{"formula": "S3 Ta1 Tl1", "sg": "Pnma, orthorhombic", "xc": "G0W0 with spin-orbit coupling", "calculated E_gap [eV]": 1.13, "measured": "band gap = 0.78 eV (chain structure of edge-sharing double octahedra, powder, optical measurement)"}
{"formula": "Al1 H4 Li1", "sg": "P2/c, monoclinic", "xc": "HSE06 hybrid DFT", "calculated E_gap [eV]": 4.39}
{"formula": "Cr1 Cu1 Se4 Sn1", "sg": "Imma, orthorhombic", "xc": "HSE06 hybrid DFT", "calculated E_gap [eV]": 0.55, "measured": "Cr1 Cu1 Se4 Sn1 (cubic, Fd-3m): band gap = 0.5 eV"}
{"formula": "Ba1 O1", "sg": "I4/m, tetragonal", "xc": "an optimally tuned hybrid with spin-orbit coupling", "calculated E_gap [eV]": 3.51, "measured": "Ba1 O1 (NaCl structure, Fm-3m): band gap = 3.98 eV (2 K, direct, at X)"}
{"formula": "As4 Br2 O12 Sr3", "sg": "P3̄, trigonal", "xc": "HSE06 hybrid DFT", "calculated E_gap [eV]": 4.64}
{"formula": "Al1 Bi1 O3", "sg": "P2₁, monoclinic", "xc": "G0W0 with spin-orbit coupling", "calculated E_gap [eV]": 4.57}
{"formula": "PbTa4O11", "sg": "P2/c", "xc": "r2SCANh", "calculated E_gap [eV]": 4.55, "measured": "PbTa4O11 (R3): band gap = 3.8 eV (powder)"}
{"formula": "Sb2 Zn1", "sg": "P3̄m1, trigonal", "xc": "r2SCAN+D4", "calculated E_gap [eV]": 0.00}